Calculated properties

## HgCdC₄N₄S₄ (space group I4̄)
r2SCAN meta-GGA results
computed VBM–CBM gap: 2.85 eV
experiment: band gap 3.27 eV

## Cu₃NCl₂I (space group Pm)
r2SCAN meta-GGA results
magnetization M: 0.15 μB/atom

## Pt3TeS5 (space group Cm), +3% uniaxial strain along [010]
rVV10 results
average DOS within approximately ±0.2 eV of the Fermi level: 0.153 states/eV per atom
elastic strain energy: 7.351 meV/atom
axial stress under uniaxial loading (tensile positive): 3.846 GPa

## barium metatantalate (BaTa₂O₆) (space group P3̄1m)
DFT (PBEsol) results
K0: 96 GPa

## PtAg3 (space group Pm-3m), +2% uniaxial strain along [111]
HSEsol results
mean atomic volume: 16.3 Å^3/atom

## BaSr₅O₆ (space group C2/m)
HSE06+BSE results
index of refraction n at a wavelength of 589 nm accounting for electron-hole attraction: 2.030

## Cu₂RbCs₃P₂ (space group Pm)
r2SCAN meta-GGA results
remark: without LO-TO splitting
top zone-centre optical mode: 340 1/cm

## RuIr7 (space group Fm-3m)
PET-OMAD-S (machine-learned potential) results
formation energy from the elements: -0.01 eV per atom